Computed values

* BaCo2AsPO8 (R3), -1% biaxial strain parallel to (0001): PET-OMat-S (machine-learned potential) strain energy 1.548 meV per atom, mean in-plane stress σ_∥ (positive = tensile) -1.930 GPa
* CaZnPI (R3m): PET-MAD-S 1.6+D3(BJ) (machine-learned potential) (remark: doubtful: it relaxed to a cell whose proportions differ from the given one's by over 8%) mean atomic volume 25.6 Å3/atom
* ordered Mg0.25Cd0.25Zn0.5S (P3m1), uniaxially strained by -1% along [0001]: PET-OMAD-S (machine-learned potential) mean atomic volume 21.3 Å3/atom
* cubic BaZrO3 (Pm-3m): r2SCAN mean atomic volume 14.9 Å3/atom [experiment: volume = 14.73 Å³/atom (diffraction)]
* As2Se5 (Fdd2): rev-vdW-DF2 (remark: doubtful: it relaxed to a cell whose proportions differ from the given one's by over 8%; without LO-TO splitting) highest Γ-point phonon frequency 266 1/cm
* ordered Ga0.75Al0.25Te0.125Se0.875 (P3m1), at p = 8 GPa: r2SCAN+D3(BJ) mean atomic volume 21.7 Å3/atom
* NbWTe4 (P-6m2): LAK theoretical energy band gap 0.00 eV
* ordered Hf0.5Ti0.5S2, two-dimensional (2D) nanosheet: HSE06 E_vac − E_CBM 5.37 eV
* LaCrO3 (R-3c), uniaxially strained by +1.5% along [0001]: PBE largest local magnetic moment (spin contribution) 2.759 μ_B [experiment: unstrained LaCrO3 (Pnma): ordered moment = 2.8 μB (powder, for Cr, neutron diffraction)]
* HfZrSe4 (R-3m): PBEsol a-axis length 4.954 Å, unit-cell edge length c 17.85 Å, mass per unit volume 7.690 g/cm³, average nearest-neighbour interatomic distance 2.661 Å, d_min(Hf–first shell) 2.641 Å, distance from hafnium to the furthest atom in its first coordination sphere 2.875 Å
* hexagonal CsMgCl3 (P6_3/mmc), ε_biax = +1% in the (0001) plane, all other strains zero: PBE (remark: without LO-TO splitting) highest Γ-point phonon frequency 360 1/cm
* HfSn3O8 (P2/m), -1.2% biaxial strain parallel to (001): PBE0@PBE theoretical E_g (direct) 4.229 eV
* ordered Cd0.5Zn0.5Se0.5Te0.5 (P3m1): PBEsol softest optical mode frequency at q = 0 (negative if unstable) 34.65 1/cm
* MgHg3 (Pm-3m): r2SCAN mean atomic volume 22.5 Å3/atom
* GeSi2 (P3m1): PBEsol softest optical mode frequency at q = 0 (negative if unstable) 71.84 1/cm
* ScNbAs2Cl2 (P-6m2): optB88-vdW formation enthalpy -0.75 eV atom⁻¹